DFT results

Compound  Symmetry  System  Method  Remark  Result  measured
triclinic AlCu  P-1  uniaxially strained by -2% along [001]  r2SCAN  -  volume per atom 13.6 Å^3/atom  unstrained AlCu (C2/m): volume = 14.03 Å³/atom (diffraction)
triclinic ordered Hf0.75Zr0.25O2  P1  biaxially strained by +0.75% in the (001) plane  r2SCAN  -  lattice parameter a 5.062 angstrom; cell parameter along the b axis 5.092 angstrom; lattice parameter c 5.213 angstrom; mass density 9.327 g cm⁻³; avg. NN distance rNN 2.064 angstrom; minimum first-shell distance around Hf 2.029 angstrom  -
orthorhombic Zr2VRu3Si3  Amm2  uniaxially strained by -3% along [100]  PBEsol  -  lattice parameter a 3.528 angstrom; cell parameter along the b axis 11.21 angstrom; lattice parameter c 6.685 angstrom; mass density 7.796 g cm⁻³; avg. NN distance rNN 2.498 angstrom; minimum first-shell distance around Zr 2.722 angstrom  -
tetragonal Mg3Cu2O5  I4/mmm  -  PBEsol  -  mass density 5.019 g cm⁻³; avg. NN distance rNN 2.077 angstrom; lattice parameter a 2.979 angstrom; lattice parameter c 20.88 angstrom; average nearest-neighbor distance at the 6-coordinate Cu site 2.101 angstrom  -
aluminum arsenide (AlAs)  -  biaxially strained by -4.5% in the (110) plane  PET-OMAD-S (machine-learned potential)  -  strain energy Es 41.17 meV per atom; mean in-plane normal stress in the tension-positive convention -6.514 GPa  -
Ga3AlN4  P3m1  +0.8% uniaxial strain along [0001]  PBEsol  -  volume per atom 11.2 Å^3/atom  -
rutile-type calcium bromide  P42/mnm  -  PBE  -  volume per atom 34.6 Å^3/atom  CaBr2 (Pnnm): volume = 32.74 Å³/atom (diffraction)
hcp copper  -  -  GFN1-xTB (tight binding)  -  volume per atom 14.0 Å^3/atom  Cu (Fm-3m): volume = 11.79 Å³/atom (293 K, diffraction)
2H-silicon carbide  P63mc  P = 10 GPa  B3PW91  -  computed lowest direct band-gap energy E_dir 5.672 eV  SiC (3C, F-43m) at ambient pressure: smallest direct gap = 6.0 eV (298 K)
orthorhombic ordered In0.5Ga0.5As0.5Sb0.5  Pmm2  biaxially strained by +1.5% in the (010) plane  r2SCAN  -  lattice parameter a 4.364 angstrom; cell parameter along the b axis 4.303 angstrom; lattice parameter c 6.246 angstrom; mass density 5.397 g cm⁻³; avg. NN distance rNN 2.612 angstrom; minimum first-shell distance around In 2.665 angstrom  -
trigonal ordered ScTeCl0.5I0.5  P3m1  -  PBE+D3(BJ)  -  compression modulus 25 GPa  -
ZrO2  P42/nmc  -  PBEsol  -  formation enthalpy -3.53 eV/atom  ZrO2 (α, monoclinic, P21/c): formation enthalpy = -263.04 kcal/mol (single crystal, 298.15 K)
Sn7Si3  Imm2  -  PET-OMAD-S (machine-learned potential)  -  compression modulus 60 GPa  -
Sc2GaN3  P-3m1  -  TPSS  -  computed lowest direct band-gap energy E_dir 2.042 eV  -
beta-Sn  I41/amd  -  PBEsol  without LO-TO splitting  ω_max(Γ) 139 cm-1  highest zone-centre phonon = 125.1 cm⁻¹ (beta-Sn, body-centred tetragonal, 300 K, Raman scattering)
orthorhombic CoNiSn2  Pnnm  -  MACE-MPA-0 (machine-learned potential)  without LO-TO splitting  ω_max(Γ) 225 cm-1  -
rhombohedral La5YO9  R3  -  PBEsol  -  computed lowest direct band-gap energy E_dir 3.928 eV  -
trigonal ordered Hg0.5Mg0.5S  P3m1  -  rSCAN  -  computed lowest direct band-gap energy E_dir 1.242 eV  -
orthorhombic CoPt3Ni2Cu6  Pmm2  biaxially strained by -2.4% in the (100) plane  PET-OMat-S (machine-learned potential)  -  strain energy Es 12.62 meV per atom; mean in-plane normal stress in the tension-positive convention -6.390 GPa  -
monoclinic W7Cr  C2/m  -  PBE  -  formation enthalpy 0.04 eV/atom  -
trigonal TiSiC2  P3m1  -  r2SCAN  -  computed band gap Eg 0.65 eV  -
cubic ordered GeZr0.5Ti0.5O3  Fm-3m  -  PBE  -  formation enthalpy -2.04 eV/atom  -
rhombohedral ordered In0.8Al0.2P  R3m  biaxially strained by +1.2% in the (10-10) plane  PBE  -  volume per atom 25.6 Å^3/atom  -
orthorhombic K2CuSb  Cmcm  biaxially strained by -1% in the (001) plane  r2SCAN  -  electron effective mass 0.44 m₀  -